DFT results

MoRuSi in F-43m, #216
functional: PBEsol
volume: 15.9 Å³/atom

Ti3Nb3C4 in P3m1, #156
functional: r2SCAN
volume: 12.8 Å³/atom

silicon dioxide in C2/c, #15
functional: SevenNet-0 (machine-learned potential)
volume: 15.8 Å³/atom
measured: volume 17.22 Å³/atom (diffraction)

Ti2HfCN2 in Imm2, #44, uniaxially strained by -0.5% along [100]
functional: PBEsol
volume: 10.3 Å³/atom

BaMn4O9 in Pmmn, #59
functional: PBE+U
volume: 11.9 Å³/atom

Zr3Ti3C2N4 in Cm, #8, uniaxially strained by +2% along [010]
functional: r2SCAN
volume: 11.2 Å³/atom

CaCdPI in Pmm2, at 1 GPa
functional: PBE
volume: 35.9 Å³/atom

AuInCr4Se8 in F-43m
functional: PBEsol
volume: 21.4 Å³/atom